crystal, space group, system, method, remark, result, experiment
gallium monophosphide, #166, "+3.6% biaxial strain parallel to (0001), zero out-of-plane strain", DFT-PBEsol, without LO-TO splitting, top optical phonon 438 cm-1, unstrained GaP (F-43m): highest zone-centre phonon = 364.2 cm⁻¹ (far-infrared ellipsometry)
Ag3Cu2NiSn2, #25, -, DFT-PBEsol, -, lattice constant a 4.470 Å; lattice constant b 5.645 Å; lattice constant c 5.018 Å; density 9.795 g/cm³; mean distance to the nearest neighbour 2.703 Å; shortest distance from Ni to its first shell of neighbours 2.648 Å, -
titanium monosilicide, #225, -, TPSS, -, density of states within about 0.2 eV of the Fermi level 0.282 states/eV per atom; mean Fermi velocity 3.525 10⁵ m/s, -
WMo4As3P2, #8, -, DFT-PBE, -, density of states within about 0.2 eV of the Fermi level 0.450 states/eV per atom, -
Cs2PdI6, #139, +0.5% equibiaxial strain in (001), MACE-MPA-0 (machine-learned potential), without LO-TO splitting, top optical phonon 196 cm-1, -
Si3CO8, #12, -, MACE-MPA-0+D3(BJ) (machine-learned potential), without LO-TO splitting, top optical phonon 994 cm-1, -
Al3PAs2, P3m1, -, DFT (LDA), -, hole mass (harmonic mean over directions) 0.273 m_e; shear modulus (Hill average) 44.90 GPa; Young's modulus (Hill average) 113.2 GPa; elastic constant C11 147.4 GPa; elastic constant C12 49.23 GPa, -
CoNi3Ag2Sn2, #6, -, DFT-PBE, -, net moment 0.22 μB/atom, -